formula  symmetry  system  method  result  experiment
monoclinic silver carbonate  -  -  r2SCAN meta-GGA  bulk modulus B 65 GPa  -
lead metaborate  No. 60  compare: mixture  DFT-LDA  V_LDA 11.86 Å^3/atom; LDA-calculated formation enthalpy ΔHf at 0 K -2.330 eV atom⁻¹  PbB2O4 (phase not stated): formation enthalpy = -1556 kJ/mol (298 K)
Pt  P63/mmc  -  DFT-LDA  atomic volume 14.8 Å^3/atom  Pt (Fm-3m): volume = 15.08 Å³/atom (diffraction)
Cs2Ba2Ca3H8S2  No. 139  -  r2SCAN meta-GGA  atomic volume 21.4 Å^3/atom  -
InGaN2  P3m1  -  HSE06 hybrid DFT  computed minimum vertical gap between the valence and conduction bands 1.14 eV; computed energy gap including spin-orbit interaction 1.13 eV  In0.5Ga0.5N (alloy, wurtzite, P63mc): band gap = 1.75 eV (film, 295 K, optical absorption)
Bi5Ru2O12  C2/m  (11-2) surface  r2SCAN meta-GGA  specific surface energy 0.45 J/m^2  -
PtOsP8F24(10-14)  No. 160  -  r2SCAN+rVV10  specific surface energy 0.11 J/m^2  -
MgZn2Be3S6  No. 33  -  r2SCAN meta-GGA  E 111 GPa  -
Mg4AgPb3  No. 123  -  r2SCAN meta-GGA  net magnetic moment μ 0.00 μB/atom  -
Ni5AlGe(001)  No. 123  slab: large  RPBE  DFT-RPBE adsorption energy E_ads of C 0.65 eV; DFT-RPBE adsorption energy E_ads of O -0.17 eV; carbon adsorption energy minus oxygen adsorption energy calculated with the RPBE functional 0.82 eV  -
CaGeI4(110)  No. 65  -  r2SCAN meta-GGA  specific surface energy 0.08 J/m^2  -
NaGdPd14S16  No. 5  -  r2SCAN meta-GGA  crystal density 6.33 g/cm³; energy above the convex hull of competing phases 63 meV atom⁻¹; cohesive energy (E_coh) 4.04 eV atom⁻¹  -
Zn3BeO4  No. 121  -  r2SCAN meta-GGA  atomic volume 10.3 Å^3/atom  -
Cd2GeS4(101)  No. 121  -  HSE06, as a correction to r2SCAN+rVV10  HSE06 ionization potential of the most stable surface 7.20 eV; E_vac − EC (HSE06) 3.99 eV  -
Co3Ni2Al4Si2  No. 71  -  r2SCAN meta-GGA  crystal density 5.79 g/cm³; energy above the convex hull of competing phases 83 meV atom⁻¹; cohesive energy (E_coh) 4.77 eV atom⁻¹; total DOS at the Fermi energy 0.25 per eV per atom  -
TlCu3O2  R-3m  -  r2SCAN+U+rVV10  crystal density 7.24 g/cm³  -